DFT results

1. Ga1 Mg2 Ni1 O6 (R3), (0001) in-plane biaxial strain of -1%: PBEsol DOS near E_F (about ±0.2 eV) 0.602 states/eV per atom, degree of spin polarisation around E_F -67.98 %, largest atomic spin magnetic moment 0.237 μ_B, energy relative to the unstrained structure 2.127 meV atom⁻¹, mean in-plane normal stress in the tension-positive convention -3.153 GPa
2. TiMnCo6 (P4/mmm): MACE-MPA-0 (machine-learned potential) modulus of rigidity (Hill average) 76.87 GPa, aggregate Young's modulus Y (VRH) 197.3 GPa, elastic modulus C11 203.9 GPa, elastic modulus C12 115.8 GPa, elastic modulus C13 132.6 GPa, elastic modulus C33 198.1 GPa
3. Se3 Zr1 (P2_1/m), (001) in-plane biaxial strain of +3%: HSE06+D3(BJ) computed bandgap energy 1.33 eV; vs experiment: unstrained Se3 Zr1 (P21/m): band gap 1.1 eV (single crystal, 295 K, optical absorption)
4. La2 W1 (I4/mmm): PBEsol θ_D from the mean sound velocity 100.5 K
5. Ca1 Cs2 Mn2 Te4 (C2/m), (010) in-plane biaxial strain of +2.4%: PET-OMat-S (machine-learned potential) average volume per atom 39.4 Å³ per atom
6. Al1 B1 N2 (P-4m2): PBEsol electron effective mass 0.41 mₑ
7. dolomite CaMgC2O6 (R-3), +0.8% uniaxial strain along [11-20]: rev-vdW-DF2 average volume per atom 10.9 Å³ per atom; vs experiment: unstrained CaMgC2O6 (R-3): volume 10.69 Å³/atom (diffraction)
8. Mg4 O8 Si1 Sn1 (P3m1), +1% [1-100] uniaxial strain: PBEsol computed bandgap energy 2.97 eV
9. rutile MoO2: HLE17 computed bandgap energy 0.00 eV
10. Cu6 Ni1 (R-3): GFN1-xTB (tight binding) average volume per atom 13.6 Å³ per atom
11. Zn2PN3 (Cmce): r2SCAN average volume per atom 10.1 Å³ per atom
12. B2 C1 Se1 (I-42d): AM05 electron effective mass 0.32 mₑ